1. TaRuCa2O6 in P4/mmm, tetragonal: MACE-MPA-0 (machine-learned potential) (remark: without LO-TO splitting) maximum zone-center phonon frequency (no LO-TO splitting) 725 cm-1
2. Mg7SeTe6 in R-3m, +2.4% biaxial strain in the (0001) plane, other dimensions held: DFT-PBE conduction-band effective mass 0.22 m_e
3. FeSb2 in Pnnm: DFT-PBEsol (remark: doubtful) density of electronic states g(E) within roughly 0.2 eV on either side of the Fermi level 0.490 states/eV per atom
4. AlScMgO4 in R3m, rhombohedral, +1.5% equibiaxial strain in (0001), other strain components zero: rigid-ion Morse (force field) strain energy per atom 6.114 meV atom⁻¹, ⟨σ_∥⟩ (tension positive) 5.838 GPa
5. InSbS3 in C2/m, monoclinic: HSE06@PBE calculated band gap 1.66 eV
6. fluorite-type CoSi2: DFT-PBEsol mean atomic volume 12.5 A^3/atom [experiment: volume = 12.87 Å³/atom (diffraction)]
7. AgAu5AlSn in R3m, on the lattice of AgCu5AlSn: DFT-PBEsol mean nearest-neighbour (NN) spacing 2.576 Å, average first-shell bond length around the Au site 2.745 Å
8. ordered CdS0.5Se0.5 in P3m1, trigonal, (0001)-plane biaxial strain: +2.25%: DFT-PBEsol mean atomic volume 27.1 A^3/atom
9. W2NbSiGe5 in Cm, monoclinic: DFT-PBEsol mass density 10.50 g/cm^3, mean nearest-neighbour (NN) spacing 2.671 Å, unit-cell parameter a 12.45 Å, lattice parameter b 4.672 Å, lattice parameter c 4.729 Å, lattice parameter β (conventional cell) 101.6 °
10. ordered Ba0.5Sr0.5Hf0.5Zr0.5O3 in P2/m, monoclinic, at p = 4 GPa: DFT-r2SCAN unit-cell parameter a 5.807 Å, lattice parameter b 4.152 Å, lattice parameter c 5.810 Å, mass density 7.002 g/cm^3, mean nearest-neighbour (NN) spacing 2.200 Å, shortest O nearest-neighbour distance 2.057 Å
11. ordered GeS0.5Se0.5 in P21/m, monoclinic, uniaxial strain ε = -2.4% along [100]: GLLB-SC conduction-band effective mass 0.27 m_e
12. V2RuCoGe2 in Pmn21: DFT-r2SCAN E_f -0.21 eV per atom
13. La2YLuO6 in Pm, -3.6% uniaxial strain along [010]: DFT-PBE (remark: doubtful) hole effective mass m_h* harmonically averaged over directions 3.140 m_e
14. rock-salt HfN in Fm-3m, cubic: DFT-PBEsol B_0 292 GPa [experiment: bulk modulus = 306 GPa (rock salt, from single-crystal elastic constants)]
15. ordered HfGe0.5Si0.5O4 in P3m1, trigonal: DFT-r2SCAN calculated band gap 4.45 eV
16. Co3Ba4F14 in P-62m, hexagonal: PBE+U E_f -3.38 eV per atom